First-principles data

PBE+U run on NiMnTlF6 (No. 74) finished: lattice constant a = 7.214 Å, lattice constant b = 7.748 Å, lattice constant c = 10.13 Å
DFT-PBEsol run on ZnC2Se2 (No. 7), P = 8 GPa finished: lattice constant a = 4.849 Å, lattice constant b = 4.338 Å, lattice constant c = 6.678 Å, density = 6.025 g/cm³, mean distance to the nearest neighbour = 1.795 Å, shortest distance from Se to its first shell of neighbours = 1.900 Å
DFT-PBEsol run on CuCo6 (No. 166) finished: lattice constant a = 2.455 Å, lattice constant c = 42.37 Å, density = 9.393 g/cm³, mean distance to the nearest neighbour = 2.427 Å, shortest distance from Co to its first shell of neighbours = 2.415 Å, longest distance from Co to its first shell of neighbours = 2.529 Å
DFT-PBE run on Hf3P2Se2S (No. 38), P = 4.5 GPa finished: lattice constant a = 3.455 Å, lattice constant b = 12.44 Å, lattice constant c = 7.244 Å, density = 8.397 g/cm³, mean distance to the nearest neighbour = 2.565 Å, shortest distance from Se to its first shell of neighbours = 2.567 Å
DFT-PBEsol run on ordered Ga0.875Al0.125P (No. 156) finished: lattice constant a = 3.835 Å, lattice constant c = 25.28 Å, density = 3.935 g/cm³, mean distance to the nearest neighbour = 2.353 Å
DFT-PBEsol run on PbSn4Se5 (I4/mmm) finished: lattice constant a = 4.226 Å, lattice constant c = 29.90 Å, density = 6.697 g/cm³, mean distance to the nearest neighbour = 2.964 Å, shortest distance from Sn to its first shell of neighbours = 2.949 Å, longest distance from Sn to its first shell of neighbours = 3.005 Å
DFT-PBE run on LiAlSn2Sb4 (I-4), at 3 GPa finished: lattice constant a = 6.240 Å, lattice constant c = 12.66 Å, density = 5.110 g/cm³, mean distance to the nearest neighbour = 2.647 Å, mean distance from the Sb site to its 4 nearest neighbours = 2.719 Å
DFT-PBE run on NbTaSc2N4 (No. 187), 40% unlike-species pairs, P-6m2 ordering finished: lattice constant a = 3.078 Å, lattice constant c = 10.62 Å, density = 7.999 g/cm³, mean distance to the nearest neighbour = 2.217 Å
DFT-PBEsol run on ZrSnSr2O6 (No. 123), P = 6 GPa finished: lattice constant a = 5.704 Å, lattice constant c = 4.060 Å, density = 6.049 g/cm³, mean distance to the nearest neighbour = 2.181 Å, shortest distance from O to its first shell of neighbours = 2.004 Å, longest distance from O to its first shell of neighbours = 2.030 Å
DFT-PBE run on Ni3PdGe4 (No. 6) finished: lattice constant a = 5.504 Å, lattice constant b = 3.519 Å, lattice constant c = 5.980 Å, density = 8.215 g/cm³, mean distance to the nearest neighbour = 2.396 Å, β of the conventional cell = 90.23 °
DFT-PBEsol run on Zn2GaAl3O8 (Cm), +1% uniaxial strain along [010] finished: lattice constant a = 17.11 Å, lattice constant b = 3.121 Å, lattice constant c = 5.322 Å, density = 4.812 g/cm³, mean distance to the nearest neighbour = 1.903 Å, shortest distance from Zn to its first shell of neighbours = 1.946 Å
DFT-PBEsol run on TaMo2WAs6 (Cm), -1.5% uniaxial strain along [010] finished: lattice constant a = 13.38 Å, lattice constant b = 3.219 Å, lattice constant c = 9.665 Å, density = 9.713 g/cm³, mean distance to the nearest neighbour = 2.525 Å, shortest distance from W to its first shell of neighbours = 2.510 Å
DFT-PBEsol run on Al6AgAuHf4 (No. 12), under biaxial strain of +2% in the (001) plane finished: lattice constant a = 9.174 Å, lattice constant b = 5.393 Å, lattice constant c = 9.089 Å, density = 9.314 g/cm³, mean distance to the nearest neighbour = 2.766 Å, shortest distance from Ag to its first shell of neighbours = 2.597 Å
DFT-PBEsol run on SnPdNiAu (No. 156) finished: lattice constant a = 3.096 Å, lattice constant c = 7.974 Å, density = 12.06 g/cm³, mean distance to the nearest neighbour = 2.593 Å
DFT-PBEsol run on BaSb2O6 (P-31m), -0.8% biaxial strain in the (0001) plane finished: lattice constant a = 5.304 Å, lattice constant c = 5.821 Å, density = 5.583 g/cm³, mean distance to the nearest neighbour = 2.083 Å, shortest distance from O to its first shell of neighbours = 2.007 Å, longest distance from O to its first shell of neighbours = 2.007 Å [lab value: unstrained BaSb2O6 (P-31m): a = 5.304, c = 5.76 Å (lower of two quoted experimental values)]
DFT-PBE run on Sn2Ga3Ag3 (No. 25), P = 2 GPa finished: lattice constant a = 4.624 Å, lattice constant b = 5.807 Å, lattice constant c = 6.026 Å, density = 7.905 g/cm³, mean distance to the nearest neighbour = 2.876 Å, shortest distance from Sn to its first shell of neighbours = 2.968 Å